First-principles data

Within r²SCAN, SrAl2SnO6 (I-42m) (at 6 GPa) is found to have a length of lattice vector a of 5.208 angstrom, a unit-cell parameter c of 7.379 angstrom, a density of 5.912 g/cm^3, a mean nearest-neighbour distance of 1.965 angstrom, a minimum first-shell coordination distance d_min of O of 1.845 angstrom and a longest O bond length in the first coordination shell of 2.091 angstrom.

AgAl (P3m1, No. 156) was studied in GGA-PBE, where its length of lattice vector a equals 2.972 angstrom, its unit-cell parameter c equals 17.79 angstrom, its density equals 6.582 g/cm^3 and its mean nearest-neighbour distance equals 2.773 angstrom.

Bi2Ge3Te6 (R3m, No. 160) (-0.8% biaxial strain in the (0001) plane) was studied in rev-vdW-DF2, where its length of lattice vector a equals 4.243 angstrom, its unit-cell parameter c equals 64.48 angstrom, its density equals 6.943 g/cm^3, its mean nearest-neighbour distance equals 2.955 angstrom, its minimum first-shell coordination distance d_min of Te equals 2.830 angstrom and its longest Te bond length in the first coordination shell equals 3.267 angstrom. In experiments on unstrained Bi2Ge3Te6 (R3m), the density is 7.15 g/cm³ (directly measured density). In experiments on unstrained Bi2Ge3Te6 (R3m), a = 4.273 Å (powder X-ray diffraction).

A 2D sheet of MoReS3Se was studied in GGA-PBE, where its length of lattice vector a equals 3.168 angstrom, its b-axis length equals 5.564 angstrom, its mean nearest-neighbour distance equals 2.416 angstrom and its thickness between the outermost atoms equals 3.438 angstrom.

Within GGA-PBEsol, Sn4Te5Zn (I4/mmm, No. 139) is found to have a length of lattice vector a of 4.388 angstrom, a unit-cell parameter c of 30.61 angstrom, a density of 6.638 g/cm^3 and a mean nearest-neighbour distance of 2.993 angstrom.

Hf2S7SeSn2 (Cm, No. 8) (-2% biaxial strain in the (001) plane) was studied in GGA-PBEsol, where its length of lattice vector a equals 12.45 angstrom, its b-axis length equals 7.106 angstrom, its unit-cell parameter c equals 7.288 angstrom, its density equals 5.553 g/cm^3, its mean nearest-neighbour distance equals 2.528 angstrom and its minimum first-shell coordination distance d_min of Se equals 2.669 angstrom.

Within GGA-PBE, CNbSnTi (P3m1, No. 156) (at 0.5 GPa) is found to have a length of lattice vector a of 3.259 angstrom, a unit-cell parameter c of 7.901 angstrom, a density of 6.204 g/cm^3, a mean nearest-neighbour distance of 2.207 angstrom and a Ti-site bond length averaged over the 3 nearest neighbours of 1.983 angstrom.

MoSi4Ti (F222, No. 22) (+2% uniaxial strain along [100]) was studied in GGA-PBEsol, where its length of lattice vector a equals 4.745 angstrom, its b-axis length equals 8.170 angstrom, its unit-cell parameter c equals 8.479 angstrom, its density equals 5.176 g/cm^3, its mean nearest-neighbour distance equals 2.506 angstrom and its minimum first-shell coordination distance d_min of Ti equals 2.535 angstrom.

WMoIrO9 (P4mm) was studied in GGA-PBEsol, where its length of lattice vector a equals 3.784 angstrom, its unit-cell parameter c equals 11.34 angstrom, its density equals 6.298 g/cm^3 and its mean nearest-neighbour distance equals 1.887 angstrom.

Er2Co3Ga9 (Cmcm) was studied in GGA-PBE, where its length of lattice vector a equals 12.71 angstrom, its b-axis length equals 7.371 angstrom and its unit-cell parameter c equals 9.392 angstrom.

Within PBE+D3(BJ), BiSbTe3 (Cm, No. 8) is found to have a length of lattice vector a of 15.41 angstrom, a b-axis length of 4.279 angstrom, a unit-cell parameter c of 9.654 angstrom, a density of 7.468 g/cm^3, a mean nearest-neighbour distance of 2.943 angstrom and a cell angle beta (conventional cell) of 94.11 deg.

IIn (Cmcm, No. 63) was studied in r²SCAN, where its length of lattice vector a equals 4.880 angstrom, its b-axis length equals 12.89 angstrom, its unit-cell parameter c equals 4.818 angstrom, its density equals 5.299 g/cm^3, its mean nearest-neighbour distance equals 3.222 angstrom and its minimum first-shell coordination distance d_min of I equals 3.222 angstrom. Experimentally, it has a = 4.75, b = 12.76, c = 4.91 Å (diffraction, on the paper's own axes) and a density of 5.31 g/cm³ (orthorhombic, 298 K).

BiHg2K2Sb (P-6m2, No. 187) was studied in GGA-PBEsol, where its length of lattice vector a equals 4.880 angstrom, its unit-cell parameter c equals 10.23 angstrom, its density equals 6.378 g/cm^3, its mean nearest-neighbour distance equals 3.131 angstrom, its minimum first-shell coordination distance d_min of Sb equals 2.818 angstrom and its longest Sb bond length in the first coordination shell equals 2.818 angstrom.

Ga2CS (R3m) (-1% uniaxial strain along [0001]) was studied in GGA-PBEsol, where its length of lattice vector a equals 3.509 angstrom, its unit-cell parameter c equals 18.17 angstrom, its density equals 4.718 g/cm^3, its mean nearest-neighbour distance equals 2.083 angstrom, its minimum first-shell coordination distance d_min of C equals 1.964 angstrom and its longest C bond length in the first coordination shell equals 2.055 angstrom.

Pt3SSe5 (P3m1, No. 156) (+3% biaxial strain in the (0001) plane) was studied in PBE+D3(BJ), where its length of lattice vector a equals 3.853 angstrom, its unit-cell parameter c equals 13.75 angstrom, its density equals 9.506 g/cm^3, its mean nearest-neighbour distance equals 2.529 angstrom, its minimum first-shell coordination distance d_min of Pt equals 2.481 angstrom and its longest Pt bond length in the first coordination shell equals 2.545 angstrom.

Cs2I6Sn (Fm-3m, No. 225) (-2.25% uniaxial strain along [111]) was studied in GGA-PBE, where its length of lattice vector a equals 12.01 angstrom, its density equals 4.401 g/cm^3, its mean nearest-neighbour distance equals 3.194 angstrom, its minimum first-shell coordination distance d_min of I equals 2.909 angstrom, its longest I bond length in the first coordination shell equals 2.909 angstrom and its average transverse strain equals 0.595 %. Experiment gives unstrained Cs2I6Sn (cubic vacancy-ordered perovskite, Fm-3m) a = 11.628 Å (powder XRD).